compound	symmetry	method	remark	top zone-centre optical mode [cm-1]	experiment
AlB2	P6/mmm	MACE-MPA-0 (machine-learned potential)	without LO-TO splitting	638	highest zone-centre phonon 980 cm⁻¹ (hexagonal AlB2-type, Raman scattering)